[WC] orthorhombic palladium monosilicide: atomic volume = 14.7 A^3/atom; vs experiment: volume = 14.51 Å³/atom (diffraction)
[r2SCAN+SOC] PdTh (001) surface [Pnma], 11.6 Å film: average DOS within approximately ±0.2 eV of the Fermi level = 1.007 states/eV per atom